{"formula": "ZnSnSbBi", "sg": "R3m, no. 160", "xc": "LDA", "volume per atom [Å³/atom]": 31.4}
{"formula": "RbCl2F", "sg": "P4/mmm", "case": "-0.5% uniaxial strain along [100]", "xc": "vdW-DF-C09", "volume per atom [Å³/atom]": 25.7}
{"formula": "YSbO4", "sg": "I4_1/a, no. 88", "xc": "r²SCAN", "formation enthalpy [eV atom⁻¹]": -2.58}
{"formula": "BaSi4O9", "sg": "C2, no. 5", "xc": "MACE-MPA-0 (machine-learned potential)", "frequency of the lowest Γ-point optical mode (negative values denote imaginary frequencies) [cm-1]": 39.52}
{"formula": "HfRhP", "sg": "F-43m", "xc": "mTASK", "electron band mass [mₑ]": 0.30}
{"formula": "germanium tetrafluoride", "sg": "I-43m, no. 217", "case": "at 6 GPa", "xc": "PBEsol0", "calculated band gap E_g [eV]": 8.26}
{"formula": "Zn5S3SeTe", "sg": "R3m, no. 160", "case": "+3% biaxial strain in the (10-10) plane, other dimensions held", "xc": "r²SCAN", "average nearest-neighbor distance [angstrom]": 2.422, "shortest Se–X distance (X in the first shell) [angstrom]": 2.470, "largest Se–ligand distance in the first coordination shell [angstrom]": 2.515}
{"formula": "GaPrSe2", "sg": "Pm, no. 6", "xc": "mBEEF", "remark": "doubtful: it includes the strain energy of another functional's geometry", "formation enthalpy [eV atom⁻¹]": -1.41}
{"formula": "Bi2BaS3O3", "sg": "Cm, no. 8", "xc": "evGW@r²SCAN", "calculated band gap E_g [eV]": 1.76}
{"formula": "CaGaAlSe2S2", "sg": "P21", "xc": "r²SCAN", "electron band mass [mₑ]": 0.49}
{"formula": "β-strontium cyanamide", "sg": "R-3m, no. 166", "xc": "PBEsol", "directional harmonic mean hole mass ⟨1/m_h*⟩⁻¹ [mₑ]": 0.859}
{"formula": "AlPd2Mg6", "sg": "P-3m1, no. 164", "xc": "PET-MAD-S 1.6 (machine-learned potential)", "bulk modulus [GPa]": 63}
{"formula": "Cu2CdSiO4", "sg": "C2/m", "xc": "vdW-DF", "remark": "doubtful", "directional harmonic mean hole mass ⟨1/m_h*⟩⁻¹ [mₑ]": 2.232}
{"formula": "Fe3Ti2S4", "sg": "Cm, no. 8", "xc": "r²SCAN", "remark": "doubtful", "average distance between Ti and its 5 nearest neighbours [angstrom]": 2.486, "average distance between Fe and its 5 nearest neighbours [angstrom]": 2.457}
{"formula": "HgCuAgGeSe4", "sg": "I-4, no. 82", "xc": "HISS", "volume per atom [Å³/atom]": 24.6}
{"formula": "NaCl-type strontium sulfide", "xc": "PBEsol", "average high-frequency dielectric constant": 4.848, "mean long-wavelength refractive index": 2.202, "n_e − n_o": 0.000, "observed": "electronic permittivity 4.36 (rock-salt), refractive index 2.107 (B1, at 589 nm)"}
{"formula": "WRh2Al", "sg": "I4/mmm", "case": "on the lattice of TaRh2Al", "xc": "HISS", "near-Fermi-level density of states (DOS, window half-width ≈ 0.2 eV) [states/eV per atom]": 0.761, "average Fermi velocity [10⁵ m/s]": 3.110}
{"formula": "NiMnPt2Co4Cu4", "sg": "I4/mmm, no. 139", "xc": "PBEsol", "bulk modulus [GPa]": 201}
{"formula": "RhVMo2", "sg": "P4/mmm, no. 123", "xc": "PBEsol", "elastic-constant Debye temperature T_D [K]": 365.2}
{"formula": "La3AuCu2", "sg": "P4/mmm", "xc": "PET-OMAD-S (machine-learned potential)", "volume per atom [Å³/atom]": 23.9}
{"formula": "WZrTa2Ge2", "sg": "I4mm", "case": "on the lattice of HfZrTa2Ge2", "xc": "PBEsol", "calculated band gap E_g [eV]": 0.00}
{"formula": "Cu3AgBr4", "sg": "P-43m", "xc": "r²SCAN+D3(BJ)", "remark": "doubtful: it includes the strain energy of another functional's geometry", "mixing energy relative to CuBr and AgBr in the F-43m structure [meV per atom]": 9.937}
{"formula": "GaAl3N4", "sg": "P-43m", "case": "-1.5% biaxial strain in the (111) plane", "xc": "B3LYP", "calculated band gap E_g [eV]": 5.25, "observed": "Al0.75Ga0.25N (alloy, wurtzite, P63mc): band gap 5.25 eV (film, 300 K, deep-UV photoluminescence)"}
{"formula": "TiCuAl", "sg": "Imma", "xc": "PBEsol", "near-Fermi-level density of states (DOS, window half-width ≈ 0.2 eV) [states/eV per atom]": 0.828, "spin polarization near the Fermi level [%]": -16.96, "Voigt–Reuss–Hill shear modulus [GPa]": 84.12, "modulus of elasticity (Hill average) [GPa]": 208.9, "maximum atom-resolved spin moment [Bohr magnetons]": 0.706, "direction-averaged ω_p [eV]": 3.543}
{"formula": "RaAg2SiS4", "sg": "I-42m, no. 121", "xc": "OFR2", "volume per atom [Å³/atom]": 23.1}
{"formula": "B3 magnesium selenide", "case": "+1.6% biaxial strain in the (001) plane", "xc": "PET-OMat-S+D3(BJ) (machine-learned potential)", "energy difference ΔE with respect to the unstrained lattice [meV per atom]": 1.516, "avg. in-plane stress (+ = tension) [GPa]": 0.571}
{"formula": "t-hafnium oxide", "case": "+1.5% uniaxial strain along [001]", "xc": "HSE06", "calculated band gap E_g [eV]": 6.38, "observed": "unstrained HfO2 (phase not stated): band gap 5.8 eV (approximate)"}
{"formula": "rutile MgF2", "sg": "P42/mnm", "xc": "PET-OMAD-S (machine-learned potential)", "remark": "without LO-TO splitting", "highest optical phonon frequency at Γ [cm-1]": 500, "observed": "highest zone-centre phonon 511.2 cm⁻¹ (rutile, single crystal, 300 K, Raman spectroscopy)"}
{"formula": "Ru3Si2", "sg": "P-3m1, no. 164", "xc": "PBEsol", "volume per atom [Å³/atom]": 13.7}
{"formula": "ZnPdSr2", "sg": "R3m, no. 160", "xc": "r²SCAN+rVV10+SOC", "remark": "doubtful", "average Fermi velocity [10⁵ m/s]": 5.298}
{"formula": "ZnNiPtTi", "sg": "I-4m2, no. 119", "case": "-2.25% uniaxial strain along [100]", "xc": "PBEsol", "remark": "without LO-TO splitting", "highest optical phonon frequency at Γ [cm-1]": 284}
{"formula": "Au2KRbSe2", "sg": "P-3m1, no. 164", "xc": "optPBE-vdW", "frequency of the lowest Γ-point optical mode (negative values denote imaginary frequencies) [cm-1]": 32.94}